| Crystal | Space group | System | Functional | Remark | Result | lab value |
|---|---|---|---|---|---|---|
| In4Pt3 | Cmmm, orthorhombic | - | OFR2 | doubtful: it includes the strain energy of another functional's geometry | formation energy -0.47 eV/atom | - |
| ordered Ba0.75Ca0.25Te | Cmmm, orthorhombic | +2% biaxial strain in (001), no Poisson relaxation | r2SCAN0 | - | calculated smallest direct gap 3.235 eV | - |
| Te | Pm-3m, cubic | - | rSCAN | - | density of states within about 0.2 eV of the Fermi level 0.563 states/eV per atom; mean Fermi velocity 15.65 10⁵ m/s | - |
| SnIrHf | F-43m, cubic | - | LDA | - | formation energy -0.72 eV/atom | - |
| Cu2Rh4Zr5Hf | I4mm, tetragonal | +4.5% biaxial strain in (110), no Poisson relaxation | r²SCAN | without LO-TO splitting | highest zone-center phonon frequency 181 cm-1 | - |
| InCa3AsO3 | P63/mmc, hexagonal | - | DD-RSH-CAM | - | calculated band gap 0.98 eV | - |
| ZnHfN2 | I41/amd | - | PET-OMat-S (machine-learned potential) | - | bulk modulus 179 GPa | - |
| Au4Si | I-42m, tetragonal | -1.5% uniaxial strain parallel to [110] | r²SCAN | without LO-TO splitting | highest zone-center phonon frequency 317 cm-1 | - |
| ordered HgS0.25Te0.75 | Cm, monoclinic | - | r²SCAN | - | highest zone-centre vibration of the computed cell 221.3 cm⁻¹ | - |
| AlBP2 | P-4m2 | on the lattice of AlBAs2 | r²SCAN | without LO-TO splitting | highest zone-center phonon frequency 624 cm-1 | - |
| Mo6Ta4TiZr | C2/m, monoclinic | under 5 GPa | r²SCAN | - | volume 16.4 Å³/atom | - |
| Ti3HfGe2C6 | P3m1, trigonal | - | GGA-PBEsol | - | lowest optical phonon at the zone centre (negative if imaginary) 38.69 cm⁻¹ | - |
| Ge3S2BrCl | Cm, monoclinic | - | GGA-PBEsol | without LO-TO splitting | highest zone-center phonon frequency 274 cm-1 | - |
| Ruddlesden-Popper TiSr2O4 | - | shear strain of +2.25% between the [001] and [110] directions | LAK | - | calculated smallest direct gap 2.706 eV | - |
| scheelite-type MoCaO4 | - | ε_biax = +1% in the (001) plane | GGA-PBEsol | - | volume 12.9 Å³/atom | unstrained MoCaO4 (I41/a): volume = 12.98 Å³/atom (diffraction) |
| CaMg2NP | P4/mmm | - | r²SCAN | - | volume 16.5 Å³/atom | - |